vdW-DF2 predicts that MnTe (Cmc21, no. 36) (uniaxial [010] strain of +1.5%, laterally clamped) has a magnetic moment of 0.0 μB per atom. DFT-PBE predicts that MnB2 (P6/mmm, no. 191) (-0.8% biaxial strain parallel to (0001)) has a magnetic moment of 0.0 μB per atom. As measured, unstrained MnB2 (AlB2 type, P6/mmm) has a saturation moment per atom of 0.0833 μB (bulk magnetic measurements). DFT-PBEsol gives HfVO4 (I-4m2, no. 119) ((110)-layered antiferromagnetic order) a magnetic moment of 0.0 μB per atom. DFT-PBE predicts that Mn2OS (P21/m, no. 11) has a magnetic moment of 0.0 μB per atom. DFT (LDA) predicts that WCrCN (I-4m2) (at 6 GPa) has a magnetic moment of 0.4 μB per atom. DFT (LDA) predicts that Fe2MnNi (P2/m) has a magnetic moment of 0.4 μB per atom. PBE+U gives Na2ScNiF7 (Imma, no. 74) a magnetic moment of 0.0 μB per atom. DFT-PBEsol gives triclinic NiV2O6 (under uniaxial strain of +1% in the [001] direction) a magnetic moment of 0.2 μB per atom. RPBE gives a 2D slab of TaTiS4 a magnetic moment of 0.1 μB per atom. DFT-PBE predicts that La2MnTiO6 (Fm-3m, no. 225) has a magnetic moment of 0.1 μB per atom. DFT-PBE gives Mn3Pd2Ni2 (R3m, no. 160) (remark: not the ground state; doubtful) a magnetic moment of 0.7 μB per atom. LDA+U predicts that CoO (I-4m2, no. 119) has a magnetic moment of 0.0 μB per atom. MS2 gives Fe2Co3Pd3 (P4mm, no. 99) (keeping the Fe2Co3Ni3 lattice) a magnetic moment of 1.4 μB per atom. DFT-PBEsol gives Li8VO6 (R-3) (at 2.5 GPa) a magnetic moment of 0.1 μB per atom. PBE+U gives K2Fe2ZnO4 (C2/c, no. 15) a magnetic moment of 0.0 μB per atom. RPBE predicts that La2ScTiO6 (P4/mmm, no. 123) (at a pressure of 2 GPa) (remark: doubtful) has a magnetic moment of 0.1 μB per atom. DFT-r2SCAN predicts that Fe3Pt3PdNi5 (Pm) (+1.5% uniaxial strain along [100], other dimensions held) has a magnetic moment of 1.3 μB per atom. DFT-PBEsol predicts that V6GaPb (Pm-3) has a magnetic moment of 0.2 μB per atom. DFT-PBEsol predicts that CaMn4O8 (R-3m, no. 166) (+1% biaxial strain parallel to (0001)) has a magnetic moment of 0.8 μB per atom. WC gives PtNi5 (P2/m, no. 10) (under uniaxial strain of +2.25% in the [010] direction) a magnetic moment of 0.6 μB per atom. revPBE gives L12 FePd3 a magnetic moment of 1.1 μB per atom. Experimentally, it has a saturation moment per atom of 1.06 μB (Cu3Au type, 300 K). DFT-PBE gives Cr4TiCN4 (P3m1) a magnetic moment of 0.1 μB per atom. PBEsol+SOC predicts that bcc Fe has a magnetic moment of 2.2 μB per atom. In the lab, Fe (Im-3m) shows a saturation moment per atom of 2.22 μB (magnetization). DFT-r2SCAN gives BaCaFe4O7 (Cc, no. 9) a magnetic moment of 0.0 μB per atom. PBE+U gives LiCdVF6 (P-31c, no. 163) a magnetic moment of 0.2 μB per atom. PBE+U predicts that Ta3V4ReO20 (Pm, no. 6) has a magnetic moment of 0.1 μB per atom. PBE+U gives LiMnF4 (Pbcn) a magnetic moment of 0.7 μB per atom. DFT-PBE gives NbNiSi2 (I-4m2, no. 119) (keeping the NbNiAl2 lattice) a magnetic moment of 0.0 μB per atom. DFT-HSE06 predicts that half-Heusler ErNiSb (F-43m) has a magnetic moment of 1.0 μB per atom. vdW-DF2 gives CrNbS2Se2 (P2/m, no. 10) (under uniaxial strain of -2.4% in the [010] direction) a magnetic moment of 0.4 μB per atom. DFT-PBE predicts that Ba2Mn2Sb3Bi (Immm) (+1.5% biaxial strain in the (001) plane) has a magnetic moment of 0.0 μB per atom. DFT-PBE predicts that TiAu2 (I4/mmm, no. 139) has a magnetic moment of 0.1 μB per atom.